DFT-LDA run on Ca1 Cu1 O12 V4 in P-1, triclinic, -1.5% biaxial strain in the (001) plane finished: total magnetic moment per atom = 0.00 Bohr magnetons per atom
revPBE run on calcite-type VBO3, +1% biaxial strain in the (0001) plane finished: total magnetic moment per atom = 0.40 Bohr magnetons per atom; vs lab value: unstrained VBO3 (R-3c): net moment 0.362 μB/atom (from static magnetisation)
PBE+U run on Ba2MnTeO6 in I4/mmm finished: total magnetic moment per atom = 0.00 Bohr magnetons per atom
DFT (PBEsol) run on Cr2 O1 Se1 in R-3m, rhombohedral finished: total magnetic moment per atom = 1.88 Bohr magnetons per atom
PBE+D3(BJ) run on Nb3 Re1 S4 Se4 in P3m1, trigonal, at 4 GPa finished: total magnetic moment per atom = 0.02 Bohr magnetons per atom
hybrid DFT (HSE06) run on Rb4CrPtF12 in R-3m finished: total magnetic moment per atom = 0.11 Bohr magnetons per atom
DFT-LDA run on Ba2 Mo1 O6 Zr1 in Fm-3m, cubic finished: total magnetic moment per atom = 0.00 Bohr magnetons per atom
DFT (PBE) run on Ce3Al in P63/mmc finished: total magnetic moment per atom = 0.38 Bohr magnetons per atom
DFT (PBEsol) run on As1 Co8 Sb3 in P4mm, tetragonal, spins ferromagnetic (remark: doubtful) finished: total magnetic moment per atom = 0.71 Bohr magnetons per atom
DFT (PBEsol) run on Ag1 Cr1 Se1 Te1 in R3m, rhombohedral, -3% biaxial strain in the (0001) plane finished: total magnetic moment per atom = 0.75 Bohr magnetons per atom
DFT (PBE) run on Ca2SbVO6 in P21/c finished: total magnetic moment per atom = 0.16 Bohr magnetons per atom
SCAN run on Mn1 Se1 in P63/mmc, hexagonal finished: total magnetic moment per atom = 0.00 Bohr magnetons per atom
LAK run on Al8 Fe4 Zr1 in I4/mmm, tetragonal, spins alternating (101) planes finished: total magnetic moment per atom = 0.00 Bohr magnetons per atom
PBE+D3(BJ) run on Pt2 S1 Se7 V2 in P3m1, trigonal finished: total magnetic moment per atom = 0.21 Bohr magnetons per atom
WC run on MgCdNiO3 in Cmcm finished: total magnetic moment per atom = 0.26 Bohr magnetons per atom
DFT-LDA run on Co2 Cu2 Ga1 In1 in P-6m2, hexagonal finished: total magnetic moment per atom = 0.30 Bohr magnetons per atom